First-principles data

1. Ag2HgI4 (I-4): DFT-r2SCAN length of lattice vector a 6.427 Å, unit-cell parameter c 12.91 Å, mass per unit volume 5.753 g/cm^3, average nearest-neighbor distance ⟨dNN⟩ 2.844 Å [measured: a = 6.33, c = 12.624 Å (β), density 6.02 g/cm³]
2. Au3In4Sn2 (P-3m1, #164): DFT-PBEsol length of lattice vector a 4.633 Å, unit-cell parameter c 11.51 Å, mass per unit volume 9.996 g/cm^3, average nearest-neighbor distance ⟨dNN⟩ 2.838 Å
3. MgCo3Al8O16 (P-4m2, #115): PBE+U length of lattice vector a 5.782 Å, unit-cell parameter c 8.175 Å
4. La2ScAlO6 (P4/mmm): DFT-PBE length of lattice vector a 3.973 Å, unit-cell parameter c 7.812 Å, mass per unit volume 6.002 g/cm^3, average nearest-neighbor distance ⟨dNN⟩ 2.091 Å, shortest Al nearest-neighbour distance 1.832 Å, first-shell Al bond distance (max.) 1.987 Å
5. HfZrNbN3 (P3m1): DFT-PBE length of lattice vector a 3.199 Å, unit-cell parameter c 15.60 Å, mass per unit volume 9.722 g/cm^3, average nearest-neighbor distance ⟨dNN⟩ 2.242 Å
6. Mn5B2As (I4/mcm, #140): DFT-PBE length of lattice vector a 5.610 Å, unit-cell parameter c 10.56 Å
7. In5Al3P7As (Cm), +3% biaxial strain in the (001) plane: DFT-PBEsol length of lattice vector a 8.363 Å, b-axis lattice constant 8.376 Å, unit-cell parameter c 11.86 Å, mass per unit volume 4.046 g/cm^3, average nearest-neighbor distance ⟨dNN⟩ 2.475 Å, shortest In nearest-neighbour distance 2.550 Å
8. WMoS4 (P-6m2, #187), (0001) in-plane biaxial strain of +1%: PBE+D3(BJ) length of lattice vector a 3.182 Å, unit-cell parameter c 12.06 Å, mass per unit volume 6.409 g/cm^3, average nearest-neighbor distance ⟨dNN⟩ 2.410 Å, shortest W nearest-neighbour distance 2.414 Å, first-shell W bond distance (max.) 2.414 Å
9. NbCrGe (P-62m, #189): DFT-PBEsol length of lattice vector a 6.690 Å, unit-cell parameter c 3.324 Å, mass per unit volume 8.411 g/cm^3, average nearest-neighbor distance ⟨dNN⟩ 2.499 Å
10. InAl3N4 (P3m1, #156): DFT-PBE length of lattice vector a 3.229 Å, unit-cell parameter c 10.55 Å, mass per unit volume 4.391 g/cm^3, average nearest-neighbor distance ⟨dNN⟩ 1.925 Å
11. Na9Sn4 (Cmcm, #63), (001) in-plane biaxial strain of +3%: DFT-r2SCAN length of lattice vector a 5.550 Å, b-axis lattice constant 9.623 Å, unit-cell parameter c 28.81 Å, mass per unit volume 2.943 g/cm^3, average nearest-neighbor distance ⟨dNN⟩ 3.133 Å, shortest Na nearest-neighbour distance 3.126 Å [measured: Na9Sn4 (Cmcm): a = 5.42, b = 9.39, c = 29.62 Å (diffraction, on the paper's own axes)]
12. Cs2PNO6 (Pm, #6): DFT-PBEsol length of lattice vector a 5.084 Å, b-axis lattice constant 6.003 Å, unit-cell parameter c 7.688 Å, mass per unit volume 3.019 g/cm^3, average nearest-neighbor distance ⟨dNN⟩ 1.702 Å, interaxial angle β in the conventional cell 107.5 degrees
13. Ca3CoIrO6 (C2/c): PBE+U length of lattice vector a 9.125 Å, b-axis lattice constant 9.184 Å, unit-cell parameter c 6.507 Å, interaxial angle β in the conventional cell 90.90 degrees
14. Sn7Si5 (P3m1, #156), (0001) in-plane biaxial strain of -2%: DFT-PBE length of lattice vector a 4.262 Å, unit-cell parameter c 21.79 Å, mass per unit volume 4.707 g/cm^3, average nearest-neighbor distance ⟨dNN⟩ 2.593 Å, shortest Si nearest-neighbour distance 2.368 Å, first-shell Si bond distance (max.) 2.634 Å
15. HfTiRu2O8 (P2/m), +1.2% uniaxial strain along [100]: DFT-r2SCAN length of lattice vector a 4.678 Å, b-axis lattice constant 3.098 Å, unit-cell parameter c 9.174 Å, mass per unit volume 6.951 g/cm^3, average nearest-neighbor distance ⟨dNN⟩ 1.987 Å, shortest Ti nearest-neighbour distance 1.984 Å
16. Hf3ZrO8 (Amm2, #38), (010) in-plane biaxial strain of -0.75%: DFT-PBEsol length of lattice vector a 3.534 Å, b-axis lattice constant 7.163 Å, unit-cell parameter c 10.21 Å, mass per unit volume 9.698 g/cm^3, average nearest-neighbor distance ⟨dNN⟩ 2.061 Å, shortest Hf nearest-neighbour distance 2.053 Å
17. titanium disulfide (P-3m1, #164), uniaxial strain ∥ [1-100]: +1.2%: PBE+D3(BJ) length of lattice vector a 3.388 Å, unit-cell parameter c 5.511 Å, mass per unit volume 3.420 g/cm^3, average nearest-neighbor distance ⟨dNN⟩ 2.409 Å, shortest S nearest-neighbour distance 2.409 Å, first-shell S bond distance (max.) 2.419 Å [measured: unstrained TiS2 (P-3m1): density 3.22 g/cm³ (approximate); unstrained TiS2 (trigonal C6, P-3m1): a = 3.41, c = 5.69 Å (298 K)]
18. TaNbN2 (Amm2, #38), ordering with Amm2 symmetry, 58% of pairs unlike: DFT-PBEsol length of lattice vector a 5.731 Å, b-axis lattice constant 2.930 Å, unit-cell parameter c 15.22 Å, mass per unit volume 11.77 g/cm^3, average nearest-neighbor distance ⟨dNN⟩ 2.214 Å
19. CdZn3O4 (P1, #1): DFT-PBEsol length of lattice vector a 3.309 Å, b-axis lattice constant 5.766 Å, unit-cell parameter c 6.316 Å, mass per unit volume 6.010 g/cm^3, average nearest-neighbor distance ⟨dNN⟩ 1.996 Å
20. HfSnS2Se2 (P2/m, #10): PBE+D3(BJ) length of lattice vector a 5.929 Å, b-axis lattice constant 3.694 Å, unit-cell parameter c 6.555 Å, mass per unit volume 6.015 g/cm^3, average nearest-neighbor distance ⟨dNN⟩ 2.612 Å, interaxial angle β in the conventional cell 93.24 degrees
21. ScCu2AlO4 (C2/m, #12), (001) in-plane biaxial strain of +1.5%: DFT-PBEsol length of lattice vector a 11.58 Å, b-axis lattice constant 3.071 Å, unit-cell parameter c 5.248 Å, mass per unit volume 4.755 g/cm^3, average nearest-neighbor distance ⟨dNN⟩ 1.888 Å, shortest Al nearest-neighbour distance 1.904 Å
22. WMo2Si6 (C222): DFT-PBE length of lattice vector a 4.620 Å, b-axis lattice constant 7.996 Å, unit-cell parameter c 6.625 Å, mass per unit volume 7.385 g/cm^3, average nearest-neighbor distance ⟨dNN⟩ 2.571 Å, shortest Mo nearest-neighbour distance 2.579 Å
23. PtPdGe2 (Pmc21, #26), uniaxial strain ∥ [001]: +3%: DFT-PBEsol length of lattice vector a 3.583 Å, b-axis lattice constant 6.100 Å, unit-cell parameter c 5.900 Å, mass per unit volume 11.51 g/cm^3, average nearest-neighbor distance ⟨dNN⟩ 2.502 Å, shortest Pt nearest-neighbour distance 2.489 Å
24. Tm3Mn3Sb4 (Fdd2): DFT-PBE length of lattice vector a 13.65 Å, b-axis lattice constant 13.90 Å, unit-cell parameter c 9.735 Å
25. TaW5N6 (Cm, #8): DFT-PBE length of lattice vector a 7.644 Å, b-axis lattice constant 2.883 Å, unit-cell parameter c 11.56 Å, mass per unit volume 15.71 g/cm^3, average nearest-neighbor distance ⟨dNN⟩ 2.191 Å, interaxial angle β in the conventional cell 100.6 degrees
26. MnFeGaO4 (Imma, #74): PBE+U length of lattice vector a 6.066 Å, b-axis lattice constant 6.093 Å, unit-cell parameter c 8.628 Å
27. InCuO (Cmme, #67): DFT-PBE length of lattice vector a 6.012 Å, b-axis lattice constant 8.350 Å, unit-cell parameter c 4.461 Å, mass per unit volume 5.765 g/cm^3, average nearest-neighbor distance ⟨dNN⟩ 2.027 Å
28. W2Mo3 (Fmmm, #69): DFT-r2SCAN length of lattice vector a 3.157 Å, b-axis lattice constant 4.466 Å, unit-cell parameter c 22.35 Å, mass per unit volume 13.81 g/cm^3, average nearest-neighbor distance ⟨dNN⟩ 2.732 Å
29. Hf2Zr2CN3 (Imm2), +2% biaxial strain in the (010) plane: DFT-PBEsol length of lattice vector a 4.638 Å, b-axis lattice constant 4.519 Å, unit-cell parameter c 9.307 Å, mass per unit volume 10.10 g/cm^3, average nearest-neighbor distance ⟨dNN⟩ 2.257 Å, shortest C nearest-neighbour distance 2.250 Å
30. indium oxyfluoride (Fddd, #70), (010) in-plane biaxial strain of -0.75%: DFT-PBE length of lattice vector a 7.088 Å, b-axis lattice constant 8.540 Å, unit-cell parameter c 10.24 Å, mass per unit volume 6.419 g/cm^3, average nearest-neighbor distance ⟨dNN⟩ 2.159 Å, shortest F nearest-neighbour distance 2.157 Å [measured: InOF (Fddd): a = 7.039, b = 8.356, c = 10.186 Å (diffraction, on the paper's own axes); unstrained InOF (Fddd): density 6.6 g/cm³]
31. tantalum (Im-3m, #229): DFT-PBE length of lattice vector a 3.316 Å, mass per unit volume 16.48 g/cm^3, average nearest-neighbor distance ⟨dNN⟩ 2.872 Å [measured: a = 3.298 Å (cI2), density 16.6 g/cm³ (bulk)]
32. Zn2SO4 (P2/c), -0.75% biaxial strain in the (001) plane: PBE+D3(BJ) length of lattice vector a 5.477 Å, b-axis lattice constant 4.370 Å, unit-cell parameter c 8.234 Å, mass per unit volume 3.830 g/cm^3, average nearest-neighbor distance ⟨dNN⟩ 1.666 Å, shortest O nearest-neighbour distance 1.476 Å